First-principles data

- tetragonal Sc<sub>2</sub>IrAg intermetallic (P4/mmm), Co<sub>Ir</sub>, substituted fraction x = 1/8: DFT (PBEsol) DOS near E<sub>F</sub> (about ±0.4 eV) 0.646 states/eV per atom
- La8As5P (I-4), neutral La vacancy (3-fold site), 28-atom cell, from the pure elements: LAK (remark: doubtful: it includes the strain energy of another functional's geometry) defect formation enthalpy ΔH<sub>f</sub> 1.2 eV
- rhombohedral Ti<sub>3</sub>Mo<sub>3</sub>Al<sub>2</sub> intermetallic (R32): EAM (force field) average volume per atom 17 Å^3/atom
- monoclinic yttrium scandium selenide Y<sub>4</sub>ScSe<sub>7</sub> (Cm): HSE03 DOS near E<sub>F</sub> (about ±0.4 eV) 0.164 states/eV per atom
- Cu2MoBr6 (R-3), sheet, 1 layer: r²SCAN+rVV10 cleaving energy 0.3 J/m^2
- B2 YIn (Pm-3m), Zr substituting for Y, 1 in 16: r²SCAN+D3(BJ)-ATM+SOC DOS near E<sub>F</sub> (about ±0.4 eV) 0.569 states/eV per atom
- tetragonal GeSi<sub>3</sub>(110) (I-42d), H-terminated 11.6 Å slab: DFT (PBEsol) E<sub>vac</sub> − E<sub>VBM</sub> 4.5 eV
- low quartz (SiO<sub>2</sub>), Fe<sub>Si</sub>, substituted fraction x = 1/9: revTPSS calculated largest spacing between adjacent energy levels near the Fermi level 2.584 eV, calculated ε(lowest unoccupied) − ε(highest occupied) 0.819 eV [expt.: SiO2 (P3221): optical gap = 8.5 eV (the onset of absorption, not the exciton's peak, at 80 K, by optical absorption, on a single crystal)]
- tetragonal barium vanadium oxide Ba<sub>2</sub>V<sub>2</sub>O<sub>5</sub> (P4/mmm): HSE06 hybrid DFT DOS near E<sub>F</sub> (about ±0.4 eV) 0.383 states/eV per atom
- cubic CaZn intermetallic (Pm-3m), (110) face, 20.4-Å-thick slab: r2SCAN meta-GGA average nearest-neighbor distance ⟨d<sub>NN</sub>⟩ 3.093 Å, film thickness measured between the outermost atomic centers 18.21 Å, shortest interatomic distance d<sub>min</sub> 3.006 Å
- Ba2CdSb2 (Cmc21), (100) surface, 7.3 Å film: HSEsol calculated band gap 0.8 eV
- hexagonal niobium sulfide Nb<sub>3</sub>S<sub>4</sub> (P6<sub>3</sub>/m), C<sub>S</sub> (4-fold site), C doping level: 6.25%: r2SCAN meta-GGA DOS near E<sub>F</sub> (about ±0.4 eV) 0.326 states/eV per atom
- rhombohedral potassium copper arsenide K<sub>3</sub>Cu<sub>3</sub>As<sub>2</sub> (R-3m), V<sub>K</sub><sup>0</sup> (14-fold site), calculated in a cell of 32 atoms: DFT (PBEsol) calculated largest spacing between adjacent energy levels near the Fermi level 1.216 eV, calculated ε(lowest unoccupied) − ε(highest occupied) 0.000 eV
- Ta2Fe3Co, (10-10) film, about 12 Å thick (on the ordered crystal's own axes), with Mn for the outermost Fe: HSE03 calculated band gap 0.0 eV
- monoclinic magnesium lead selenide Mg<sub>3</sub>Pb<sub>4</sub>Se<sub>7</sub> (C2/m), V<sub>Mg</sub><sup>0</sup> (site 1 of 2), 42-site supercell, all Δμ = 0 relative to the elemental phases: PET-OMAD-S (machine-learned potential) defect formation enthalpy ΔH<sub>f</sub> 2.6 eV
- monoclinic In<sub>8</sub>Te<sub>3</sub>Se<sub>2</sub>S<sub>3</sub> (Cm), In<sub>Te</sub><sup>0</sup> (site 1 of 3), 48-site supercell, all Δμ = 0 relative to the elemental phases: HSE06 hybrid DFT (remark: doubtful: it includes the strain energy of another functional's geometry) defect formation enthalpy ΔH<sub>f</sub> 0.3 eV